DFT results

WTaTlO6 (Ima2, #46) by r2SCAN+rVV10 → calculated band gap 3.73 eV
Al3Th (10-10) (P63/mmc, #194) by DFT-PBEsol → work function Φ 3.22 eV
potassium metaarsenate (KAsO3) (P212121, #19) by DFT (r2SCAN) → volume 17.6 Å3/atom; vs observed: KAsO3 (P21/c): volume 17.39 Å³/atom (300 K, diffraction)
Al4InSb5 (Imm2, #44) by HSEsol → volume 29.7 Å3/atom
Sn2TiS4 (Pbam, #55) by r2SCAN+rVV10 → calculated band gap 0.29 eV
Mg2Al2Po5 (P-3m1), (0001) surface by r2SCAN+rVV10 → electron affinity at the semilocal level 4.11 eV, ionisation potential from a semi-local functional 4.23 eV
Bi4La5Se (105) (Immm, #71) by r2SCAN+rVV10 → work function Φ 3.38 eV
vysotskite (palladium monosulfide), interstitial Li atom by a hydrogen-like model (on r2SCAN's band mass) (remark: a hydrogen-like estimate) → donor ionisation energy (E_C − E_D) 0.02 eV, energy separation between the deepest defect level and the nearest band edge 0.02 eV
LaPt7 (Fm-3m), no spin by DFT (r2SCAN) → ρ_calc 18.53 g/cm3, atomization energy per atom 5.83 eV/atom, total DOS at the Fermi energy 1.087 per eV per atom
Li2TaO3 (Immm), (101) surface by DFT (r2SCAN) → surface energy per unit area 0.99 J/m²
SnIn3Co4 (R-3m, #166) by DFT (r2SCAN) → maximum local magnetic moment 0.99 μB, magnetisation μ_0M 0.31 T, abs((N_↑ − N_↓)/(N_↑ + N_↓)) at E_F 12 %, energy of the lowest non-ferromagnetic order relative to the ferromagnetic state 6 meV per magnetic atom
In3Ru (P42/mnm, #136) by HSE06+D3 → ΔE_f -0.27 eV/atom
LaAlS3 (Pnma), gap: HSE06, wavelength: 589, thickness: 500 by an independent-particle absorption spectrum (r2SCAN+rVV10, shifted to HSE06's gap) → calculated blueshift of the optical absorption onset from the electronic band gap 1.14 eV, real part of the complex refractive index at 589 nm 2.85, birefringence Δn at 589 nm 0.047
IrSbSe4 (C2/m) by DFT (r2SCAN) → net magnetization 0.00 Bohr magnetons per atom
lead carbodiimide (PbCN2) (Pnma, #62) by r2SCAN+rVV10 (remark: no self-trapped carrier was found) → self-trapping energy of the hole polaron 0.00 eV
Ti2FeCoSb2 (R3m), (0001) surface by DFT (r2SCAN) → E_ad of H using r²SCAN -1.21 eV, E_ad of O using r²SCAN -2.08 eV, r2SCAN adsorption energy of H relative to that of O 0.87 eV
NbPr2SbO8 (I-4m2, #119) by DFT (r2SCAN) → ΔE_f -2.84 eV/atom
CuCd2AlS4 (I-4) by DFT (r2SCAN) → volume 21.6 Å3/atom
CaInI3 (Cmcm), (010) surface by the study of adsorption in HSE06 (starting from r2SCAN+rVV10's structures) → HSE06 adsorption energy of H 1.37 eV
MnAgF4 (P21/c, #14) by hybrid DFT (HSE06) → calculated minimum direct energy gap 3.64 eV, ρ_calc 4.58 g/cm3, energy above the convex hull of competing phases -11 meV/atom
LiTaO2 (P63/mmc), ion: Cu, by: interstitial, directions: 1 by a search for hops corrected in HSE06 (with a learned potential, which alone relaxed some or all structures) → E_m (Cu_i, lowest-barrier path, HSE06) 0.1 eV
La3AuO (Pm-3m) by r2SCAN+rVV10 → volume 24.6 Å3/atom
barium metaantimonate (BaSb2O6) (P-31m, #162) by G₀W₀@r2SCAN → bandgap calculated with G0W0 5.71 eV
MoYO3 (010) (Pnma, #62), on: anion by r2SCAN+U → energy of adsorption E_ad of H bound to an anion -0.10 eV